DFT results

crystal; symmetry; system; theory; remark; result; lab value
Ta3NbC4; Pm-3m; -; PBE; doubtful; density of states within about 0.2 eV of the Fermi level 0.342 states/eV per atom; -
NiFe; R-3m; -; PBEsol; -; volume 10.8 Å³/atom; NiFe (P4/mmm): volume = 11.49 Å³/atom (diffraction)
cubic Sr7CaTi8O24; Pm-3m; (111) in-plane biaxial strain of +0.5%; PBE; -; "energy relative to the unstrained cell 0.558 meV/atom; mean in-plane stress, positive in tension 1.685 GPa"; -
monoclinic SrAgCrF7; C2; -; r2SCAN; -; largest spin moment on one atom 2.800 μB; -
cubic Fe3Si; Pm-3m; -; r2SCAN; -; net moment 1.78 μB/atom; Fe3Si (Fm-3m): saturation moment per atom = 1.2 μB (saturation magnetization)
monoclinic RuPdNi2Ge4; Pm; (001) in-plane biaxial strain of -0.75%; PBEsol; -; volume 14.1 Å³/atom; -
monoclinic Au4InSn; C2; (001) in-plane biaxial strain of +1.6%; PBEsol; -; "density of states within about 0.2 eV of the Fermi level 0.331 states/eV per atom; energy relative to the unstrained cell 4.310 meV/atom; mean in-plane stress, positive in tension 1.763 GPa"; -
rock-salt NaH; -; (001) in-plane biaxial strain of -2.25%; PBE; -; "energy relative to the unstrained cell 2.914 meV/atom; mean in-plane stress, positive in tension -1.653 GPa"; -
alpha-GeTe; -; under biaxial strain of +1.6% in the (11-20) plane, other dimensions fixed; WC; -; hole mass (harmonic mean over directions) 0.155 m_e; GeTe (R3m): hole mass = 0.3 m_e (2e+20 carriers per cm³, density-of-states)
monoclinic HfZrTa2O8; Pm; -3% uniaxial deformation along [100]; r2SCAN; -; volume 10.9 Å³/atom; -
orthorhombic GeSi5; Imm2; pressurized to 6 GPa; PBEsol; -; lowest optical phonon at the zone centre (negative if imaginary) 102.2 cm⁻¹; -
InNbS4; P-6m2; +3% uniaxial strain along [11-20]; PBE+D3(BJ); -; "density of states within about 0.2 eV of the Fermi level 1.026 states/eV per atom; energy relative to the unstrained cell 3.751 meV/atom; uniaxial stress, positive in tension 2.040 GPa"; -
Cu2GaAlO4; P-3m1; -; WC; -; mean electron mass 0.50 m_e; -
GaSe; -; sheet, +1.5% uniaxial strain along a shortest lattice vector, other dimensions held; LDA; -; ionization energy 5.85 eV; -
tetragonal Ge2CO2; I-4m2; (001) in-plane biaxial strain of -3%; LDA; -; calculated band gap 1.47 eV; -
4H-SiC; -; (0001) in-plane biaxial strain of +2.4%; PET-OMAD-S+D3(BJ) (machine-learned potential); without LO-TO splitting; top optical phonon 892 cm-1; unstrained SiC (3-layer polytype, F-43m): highest zone-centre phonon = 795 cm⁻¹ (Raman)